First-principles data

crystal	space group	system	theory	remark	calculated smallest direct gap [eV]	measured
Hf1 O2	No. 62	-	HSE	-	6.470	Hf1 O2 (monoclinic, P21/c): smallest direct gap 5.61 eV (powder, 300 K, diffuse reflectance)
Ag1 As1 Ca2	No. 225	-	HSE	doubtful: the k-points may have missed a band edge, or a crossing of bands	0.289	-
Al2 Ga1 N3	No. 71	biaxial ε_∥ = +1.5%, (010) plane	HSE	-	3.959	Al2 Ga1 N3 (alloy, P63mc): band gap 4.87 eV (film, optical transmittance and reflectance)
K2YSbTe4	P2/m	-	GW (G0W0 from r²SCAN)	-	2.018	-
Al5C3N	P63mc	-1% uniaxial strain along [11-20]	DFT-LDA	-	1.476	-
N1 Ta1	No. 109	biaxial ε_∥ = +1.6%, (001) plane	HSEsol	-	1.210	-
NaCuHgSiSSe3	P1	-	HSE	-	1.466	-
Ge2 S1 Sn2 Te3	No. 160	(0001) in-plane biaxial strain of +3%, no out-of-plane cell relaxation	r²SCAN	-	0.780	-